First-principles data

BiSb5Te9, sheet, uniaxial ΔL/L0 = +2% along the in-plane direction orthogonal to a shortest lattice vector by DFT (PBE) → lattice parameter a 4.310 Å, unit-cell edge length b 22.99 Å, average nearest-neighbour interatomic distance 3.059 Å, vertical distance between the top and bottom atoms 7.430 Å, shortest Sb–X distance (X in the first shell) 3.011 Å, maximum first-shell bond length around antimony 3.243 Å
Co3Ag2Cu (P3m1, trigonal) by EAM (force field) (remark: without LO-TO splitting) → ω_max(Γ) 298 cm-1
SnSi5C6 (C2), +2.4% biaxial strain in the (100) plane by DFT (PBEsol) → calculated band gap 1.30 eV
CoMoGe2 (P21, monoclinic), ε_[010] = +2%, uniaxial by DFT (PBEsol) → maximum first-shell bond length around cobalt 3.030 Å, mean transverse normal strain -0.626 %
Sc3Ga2AlN6 (P3m1, trigonal) by PET-MAD-S 1.6 (machine-learned potential) → C44 58.47 GPa, Poisson's ratio from the Hill-averaged bulk and shear moduli 0.324, polycrystalline longitudinal sound velocity 7.682 km/s, isotropic aggregate VS 3.923 km/s, θD^el 560.9 K
GeScSbSe2Te2 (I-4m2, tetragonal), ε_[001] = -2.4%, uniaxial by DFT (PBE) → average volume per atom 28.0 A^3/atom
L10 PtNi, at a pressure of 8 GPa by MEAM (force field) (remark: without LO-TO splitting) → ω_max(Γ) 261 cm-1
Zn2YNbO6 (Cc, monoclinic) by MACE-MPA-0 (machine-learned potential) (remark: without LO-TO splitting) → ω_max(Γ) 717 cm-1
Mn4InAlB4 (Cmmm), no spin by r2SCAN meta-GGA → mean density of states in a window of roughly ±0.4 eV centred on EF 0.576 states/eV per atom
CsCu3S2 (P-3m1) by DFT (PBE) (remark: without LO-TO splitting) → ω_max(Γ) 414 cm-1
Cd6Se5Te (R3, rhombohedral) by DFT-LDA → average volume per atom 28.2 A^3/atom
CoAl2 (Cmcm, orthorhombic) by DFT (PBE) → mean density of states in a window of roughly ±0.2 eV centred on EF 0.486 states/eV per atom
AuGaSeTe (R3m, rhombohedral) by DFT (PBEsol) (remark: doubtful) → maximum first-shell bond length around tellurium 2.891 Å
RhNi5Al6 (P4/mmm, tetragonal) by DFT (PBEsol) → ΔEf -0.74 eV per atom
magnesite (magnesium carbonate), ε_[11-20] = +2.4%, uniaxial by DFT (PBE) → ε(0) 7.3 [measured: unstrained MgCO3 (R-3c): static permittivity = 6.61 (powder, coaxial line at 900 MHz)]
Au2GeO2 (C2/c, monoclinic) by DFT (PBE) → average volume per atom 17.0 A^3/atom